Calculated properties

With rMS-RPBEl, we obtain for YCr2GeSi (I4mm, #107) (remark: not the ground state; doubtful) a cell volume per atom of 16.6 A^3/atom.
Calculations on the yttrium silver phosphide YAg3P (P4mm, #99) with r²SCAN yield an electronic density of states near the Fermi level (within about 0.2 eV) of 0.346 states/eV per atom, a ħω_p (directional average) of 4.537 eV, a Drude plasma frequency for light polarized in the basal plane of 4.468 eV, a ħω_p,c of 4.671 eV, a direction-averaged ρλ of 17.34 10⁻¹⁶ Ω m² and a ρλ figure of merit for basal-plane transport of 16.46 10⁻¹⁶ Ω m².
With LDA, we obtain for LiHfPtGa intermetallic (F-43m, #216) a theoretical bandgap of 1.42 eV.
Calculations on AlB2N3 (P3m1, #156) (at 3 GPa) with r2SCAN0 yield a theoretical bandgap of 5.51 eV.
With r²SCAN, we obtain for Pb4Ge3Sn (R3m, #160) a softest optical mode frequency at q = 0 (negative if unstable) of 18.42 cm-1.
With HSE, we obtain for the rubidium lithium sulfide RbLiS (P-6m2, #187) a theoretical smallest direct gap of 3.376 eV.
Calculations on Sn4S5Te3 (P3m1, #156) with LDA (remark: doubtful: it includes the strain energy of another functional's geometry) yield an E_f of -0.31 eV/atom.
With GGA-PBEsol, we obtain for ScTiRe4 intermetallic (F-43m, #216) a compression modulus of 256 GPa.
Calculations on zinc carbodiimide (I-42d, #122) (at 2 GPa) with GGA-PBEsol (remark: without LO-TO splitting) yield a highest-frequency Γ mode without LO–TO splitting of 2107 cm-1.
With r²SCAN, we obtain for In3GaP2As2 (Cm, #8) a cell volume per atom of 25.6 A^3/atom.
With GGA-PBEsol, we obtain for Mg2AuZn3 intermetallic (R-3m, #166) an electron-phonon resistivity at 300 K of 9.5 μΩ·cm.
With r²SCAN, we obtain for Cu3SbS4 (P-43m, #215) (lattice fixed to that of Cu3AsS4) an electronic density of states near the Fermi level (within about 0.2 eV) of 0.175 states/eV per atom.
Calculations on Ti3WRu4 intermetallic (P4/mmm, #123) with PET-OMat-S (machine-learned potential) yield an isotropic shear modulus μ (Hill approximation) of 106.3 GPa, an isotropic Young's modulus in the Voigt–Reuss–Hill (VRH) scheme of 276.1 GPa, a single-crystal elastic constant C11 of 394.5 GPa, a single-crystal elastic constant C12 of 130.8 GPa, a single-crystal elastic constant C13 of 161.6 GPa and a single-crystal elastic constant C33 of 356.1 GPa.
Calculations on Rh2Sn3Pb intermetallic (Fmm2, #42) with rev-vdW-DF2 yield an electronic density of states near the Fermi level (within about 0.2 eV) of 0.423 states/eV per atom.
Calculations on the beryllium cadmium sulfide BeCd3S4 (P-43m, #215) with GGA-PBEsol yield an E_f of -0.72 eV/atom.
Measurements on unstrained Mg2SiO4 (Pnma) find a volume of 10.34 Å³/atom (diffraction). With SevenNet-l3i5 (machine-learned potential), we obtain for dimagnesium silicate (P-3m1, #164) ([1-100] axis strained uniaxially by -2.4%) a cell volume per atom of 10.7 A^3/atom.
With r²SCAN, we obtain for MgMnAl intermetallic (Pmmm, #47) an electronic density of states near the Fermi level (within about 0.4 eV) of 0.541 states/eV per atom, a spin polarization ratio near the Fermi energy of -37.07 % and a largest single-site spin moment (m_max) of 3.473 μB.
With r²SCAN, we obtain for Ag2CdSnSSe3 (Cm) a cell parameter a of 8.343 Å, a b-axis lattice constant of 8.447 Å, a c-axis lattice parameter of 7.416 Å, a crystallographic density D_x of 5.484 g cm⁻³, an average distance from each atom to its closest neighbor of 2.520 Å and a β angle of the conventional unit cell of 124.0 degrees.
Calculations on α-PbO2-type germanium oxide (-0.75% equibiaxial strain in (001)) with r²SCAN yield a longest O bond length in the first coordination shell of 1.923 Å and an ε_⊥ (normal to the (001) plane) of 0.524 %.
Calculations on the lead zinc cadmium oxide Pb2Zn3CdO6 (C2, #5) with HISS+SOC yield a theoretical bandgap of 2.79 eV.
With r²SCAN, we obtain for the copper mercury gallium sulfide CuHg2GaS4 (I-42m, #121) (remark: doubtful: the gap is so narrow that the bands may be inverted) a m_h* (harmonic average over directions) of 0.150 m₀.
With HSE, we obtain for TiNb2Ga (P4/mmm) (remark: doubtful) a ⟨v_F⟩ of 2.911 10⁵ m/s.
Calculations on PtAu intermetallic (P-3m1, #164) with r2SCAN+SOC yield an electronic density of states near the Fermi level (within about 0.2 eV) of 0.774 states/eV per atom and a ⟨v_F⟩ of 4.668 10⁵ m/s.
Calculations on the manganese tin selenide Mn2SnSe4 (P2/m, #10) with r²SCAN yield a total magnetic moment per atom of 0.00 Bohr magnetons per atom.
With WC, we obtain for Mg2NH (R-3m, #166) a theoretical smallest direct gap of 2.040 eV.
With HSE, we obtain for TaRhCoCu intermetallic (F-43m, #216) a compression modulus of 241 GPa.
With GGA-PBEsol, we obtain for In2S2Se (I41md, #109) an isotropic shear modulus μ (Hill approximation) of 10.59 GPa, an isotropic Young's modulus in the Voigt–Reuss–Hill (VRH) scheme of 26.49 GPa, a single-crystal elastic constant C11 of 39.15 GPa, a single-crystal elastic constant C12 of 6.97 GPa, a single-crystal elastic constant C13 of 8.50 GPa and a single-crystal elastic constant C33 of 33.06 GPa.
With r2SCAN+SOC, we obtain for RhPt2Sn intermetallic (P4/mmm, #123) ([110] axis strained uniaxially by +1.2%) an electronic density of states near the Fermi level (within about 0.2 eV) of 0.591 states/eV per atom, a ⟨v_F⟩ of 3.025 10⁵ m/s, a strain energy E_s of 1.826 meV per atom and a uniaxial stress (tension positive) of 2.878 GPa.
Calculations on the titanium indium nitride Ti2InN (R-3m, #166) with PBEsol+DMFT yield a largest lasting magnetic moment of any d shell in the paramagnetic regime of 0.147 μB, a largest equal-time local magnetic moment of any d shell of 1.563 μB and a mass enhancement m*/m of 1.234.
With MACE-MPA-0+D3(BJ) (machine-learned potential), we obtain for Li4CuNBr2 (Immm) a cell volume per atom of 16.3 A^3/atom.
Calculations on Y3Pt2CuAl3 intermetallic (P-62m, #189) with MACE-MPA-0 (machine-learned potential) yield a cell volume per atom of 19.9 A^3/atom.
With HSE, we obtain for dipotassium tellurate (I4/mmm, #139) a theoretical smallest direct gap of 3.889 eV, a m_h* (harmonic average over directions) of 2.234 m₀, an isotropic shear modulus μ (Hill approximation) of 45.02 GPa, an isotropic Young's modulus in the Voigt–Reuss–Hill (VRH) scheme of 111.7 GPa, a single-crystal elastic constant C11 of 223.8 GPa and a single-crystal elastic constant C12 of 25.08 GPa.